{"formula": "Lu2PCl2Br", "sg": "P2/m, No. 10", "case": "using the Sc2PCl2Br cell parameters", "xc": "PBE+D3(BJ)", "calculated band gap [eV]": 1.23}
{"formula": "ordered CsSnCl1.5Br1.5", "sg": "P4mm, No. 99", "case": "biaxial ε∥ = -0.8%, (110) plane", "xc": "DFT-PBEsol", "lattice constant a [Å]": 5.652, "lattice constant c [Å]": 11.27, "density [g/cm³]": 3.916, "mean distance to the nearest neighbour [Å]": 2.995, "shortest distance from Cl to its first shell of neighbours [Å]": 2.711, "longest distance from Cl to its first shell of neighbours [Å]": 2.827}
{"formula": "AlGa2N3", "sg": "P3m1, No. 156", "case": "ε_[11-20] = +1.5%, uniaxial", "xc": "DFT (LDA)", "electron effective mass [electron masses]": 0.22}
{"formula": "Zr3CN2", "sg": "Immm, No. 71", "case": "ε_[001] = -1%, uniaxial", "xc": "DFT-PBEsol", "volume [Å³ per atom]": 12.0}
{"formula": "double perovskite ReSr2LiO6", "sg": "Fm-3m, No. 225", "xc": "DFT-r2SCAN", "volume [Å³ per atom]": 12.1}
{"formula": "Cs6OBr4", "sg": "R-3c", "xc": "DFT-PBE", "formation energy [eV per atom]": -1.65}
{"formula": "ordered In0.75Ga0.25P", "sg": "R3m, No. 160", "xc": "DFT-PBEsol", "volume [Å³ per atom]": 24.1}
{"formula": "YScO3", "sg": "R3c, No. 161", "case": "uniaxially strained by -2.25% along [0001], zero transverse strain", "xc": "mBJ", "electron effective mass [electron masses]": 2.97}
{"formula": "Pt2SnSe6", "sg": "P-3m1, No. 164", "case": "ε_[0001] = +2%, uniaxial", "xc": "DFT-r2SCAN", "calculated band gap [eV]": 0.00}
{"formula": "CoNaCs2F6", "sg": "Fm-3m, No. 225", "case": "ε_[111] = -1%, uniaxial", "xc": "PET-OMat-S (machine-learned potential)", "volume [Å³ per atom]": 16.8}
{"formula": "GeBiTe2", "sg": "C2/m, No. 12", "xc": "DFT-PBE", "remark": "doubtful", "formation energy [eV per atom]": -0.04}
{"formula": "strontium carbide-II", "case": "ε_[001] = -3%, uniaxial", "xc": "optB88-vdW", "uniaxial stress, positive in tension [GPa]": -0.685}
{"formula": "InCuF4", "sg": "C2/m, No. 12", "case": "-2.4% biaxial (001) strain at constant perpendicular cell length", "xc": "PBE0", "remark": "doubtful: the step to a band edge, which was taken from another method's bands, may not hold here", "calculated smallest direct gap [eV]": 1.651}
{"formula": "HScO2", "sg": "Pa-3, No. 205", "lab value": "HScO2 (orthorhombic, Cmcm): density = 3020 kg/m³", "xc": "DFT-PBEsol", "density [g/cm³]": 3.723, "mean distance to the nearest neighbour [Å]": 1.442, "lattice constant a [Å]": 5.181, "mean distance from the Sc site to its 6 nearest neighbours [Å]": 2.134}
{"formula": "ordered Hf0.25Zr0.75O2", "sg": "Amm2, No. 38", "xc": "DFT-PBEsol", "density [g/cm³]": 7.285, "mean distance to the nearest neighbour [Å]": 2.071, "lattice constant a [Å]": 3.579, "lattice constant b [Å]": 7.155, "lattice constant c [Å]": 10.33, "mean distance from the Hf site to its 8 nearest neighbours [Å]": 2.204}
{"formula": "B1 tantalum carbide", "lab value": "bulk modulus = 344 GPa (room-temperature experiment of Brown et al. 1966)", "xc": "DFT-PBEsol", "bulk modulus [GPa]": 346}
{"formula": "SnCd2S3", "sg": "P-3m1, No. 164", "xc": "WC", "volume [Å³ per atom]": 20.9}
{"formula": "Sc2Ge2Se2S3", "sg": "P3m1", "xc": "PBEsol0", "calculated band gap [eV]": 1.95}
{"formula": "brannerite-type ZnV2O6", "sg": "C2/m", "xc": "DFT-r2SCAN", "shortest distance from V to its first shell of neighbours [Å]": 1.671, "longest distance from V to its first shell of neighbours [Å]": 1.844}
{"formula": "Ga3AlN2AsP", "sg": "Cm, No. 8", "xc": "DFT-PBE", "density [g/cm³]": 4.771, "mean distance to the nearest neighbour [Å]": 2.090, "lattice constant a [Å]": 11.84, "lattice constant b [Å]": 3.563, "lattice constant c [Å]": 6.219, "β of the conventional cell [°]": 101.0}
{"formula": "Al2CoZr6", "sg": "P-62m, No. 189", "case": "ε_[11-20] = +3%, uniaxial", "xc": "EAM (force field)", "remark": "doubtful: it relaxed to a cell whose proportions differ from the given one's by over 8%", "volume [Å³ per atom]": 20.6}
{"formula": "cubic Rb2SiF6", "sg": "Fm-3m", "case": "+1% uniaxial strain along [001]", "lab value": "unstrained Rb2SiF6 (Fm-3m): highest zone-centre phonon = 732 cm⁻¹ (powder, infrared absorption in Nujol mull)", "xc": "DFT-r2SCAN", "remark": "without LO-TO splitting", "highest zone-center phonon [cm⁻¹]": 727}
{"formula": "ordered Ge0.2Si0.8", "sg": "R3m, No. 160", "case": "biaxial ε∥ = -1%, (10-10) plane", "xc": "GFN1-xTB (tight binding)", "electron effective mass [electron masses]": 0.34}
{"formula": "ordered AlSe0.5S0.5", "sg": "P-6m2, No. 187", "xc": "PBE+D3(BJ)", "calculated smallest direct gap [eV]": 2.357}
{"formula": "Sn3HfS8", "sg": "Cmmm, No. 65", "case": "under 1.5 GPa", "xc": "DFT-r2SCAN", "lattice constant a [Å]": 9.287, "lattice constant b [Å]": 12.81, "lattice constant c [Å]": 4.527, "density [g/cm³]": 4.877, "mean distance to the nearest neighbour [Å]": 2.535}
{"formula": "Lu2YSc3O9", "sg": "P3m1", "xc": "DFT-PBEsol", "volume [Å³ per atom]": 11.8}
{"formula": "ordered Al0.75In0.25", "sg": "I4/mmm, No. 139", "case": "biaxial ε∥ = +2%, (001) plane", "xc": "RPBE", "density of states within about 0.2 eV of the Fermi level [states/eV per atom]": 0.433, "mean Fermi velocity [10⁵ m/s]": 13.21}
{"formula": "Nb2CN", "sg": "P-3m1, No. 164", "case": "biaxial ε∥ = +2%, (0001) plane", "xc": "DFT-PBE", "density of states within about 0.2 eV of the Fermi level [states/eV per atom]": 0.482, "energy relative to the unstrained cell [meV/atom]": 16.16, "mean in-plane stress, positive in tension [GPa]": 11.74}
{"formula": "alpha-gallium nitride", "case": "biaxial ε∥ = +0.5%, (0001) plane", "xc": "PBEsol+D3(BJ)", "energy relative to the unstrained cell [meV/atom]": 0.714, "mean in-plane stress, positive in tension [GPa]": 2.015}
{"formula": "tetragonal SrTiO3", "sg": "I4/mcm", "lab value": "SrTiO3 (Pm-3m): formation enthalpy = -3.4666 eV/atom (298 K)", "xc": "DFT-PBE", "formation energy [eV per atom]": -3.14}
{"formula": "ε-titanium hydride", "sg": "I4/mmm, No. 139", "case": "biaxial ε∥ = +0.5%, (110) plane", "xc": "revPBE", "remark": "without LO-TO splitting", "highest zone-center phonon [cm⁻¹]": 1304}
{"formula": "cotunnite hafnium oxide", "sg": "Pnma, No. 62", "case": "biaxial ε∥ = -2%, (010) plane", "xc": "MACE-MPA-0+D3(BJ) (machine-learned potential)", "energy relative to the unstrained cell [meV/atom]": 12.86, "mean in-plane stress, positive in tension [GPa]": -10.61}